Simulation summary

- B19 MoRh (Pmma, orthorhombic), +2% isotropic strain within the (100) plane: PBEsol DOS within ~0.2 eV of E_F 0.852 states/eV per atom, mean magnitude of the group velocity on the Fermi surface 4.618 10⁵ m/s, strain energy per atom 18.69 meV per atom, mean in-plane stress σ_∥ (positive = tensile) 10.12 GPa
- NiAs-type NbS: MS2 DOS within ~0.2 eV of E_F 0.672 states/eV per atom, mean magnitude of the group velocity on the Fermi surface 5.416 10⁵ m/s
- TaCoNi2 (Amm2, orthorhombic), +3% isotropic strain within the (001) plane: WC DOS within ~0.2 eV of E_F 0.478 states/eV per atom
- V3Co (P63/mmc, hexagonal): rMS-RPBEl DOS within ~0.2 eV of E_F 1.295 states/eV per atom
- TaNb2Mo3 (P2/m, monoclinic), -0.5% isotropic strain within the (001) plane: rMS-RPBEl DOS within ~0.2 eV of E_F 0.649 states/eV per atom
- AgIn (P6/mmm, hexagonal): r²SCAN DOS within ~0.2 eV of E_F 0.338 states/eV per atom
- AgCu (P4/mmm, tetragonal), +1% [100] uniaxial strain: LAK DOS within ~0.2 eV of E_F 0.268 states/eV per atom
- LiZnIn (C2/m, monoclinic): PBEsol DOS within ~0.2 eV of E_F 0.226 states/eV per atom
- MoWPt4 (C2/m): PBEsol DOS within ~0.2 eV of E_F 0.563 states/eV per atom
- BaCa2Sn (Cmcm, orthorhombic), -0.8% isotropic strain within the (001) plane: r2SCAN+D3(BJ)-ATM+SOC DOS within ~0.2 eV of E_F 0.355 states/eV per atom, strain energy per atom 0.268 meV per atom, mean in-plane stress σ_∥ (positive = tensile) -0.303 GPa
- Co (Fm-3m, cubic), -3% [001] uniaxial strain: PBEsol+SOC DOS within ~0.2 eV of E_F 1.164 states/eV per atom, highest spin moment of any atom 1.620 Bohr magnetons, largest magnitude of the atomic orbital moment μ_L 0.066 Bohr magnetons; vs measured: Co (cubic close-packed (fcc), nanocrystalline, Fm-3m): ordered moment = 1.8 μB (film, 21.6 nm, for Co, 300 K, SQUID magnetometry)
- CaLaPd2As2 (P-3m1, trigonal), -2.25% isotropic strain within the (0001) plane: WC DOS within ~0.2 eV of E_F 0.239 states/eV per atom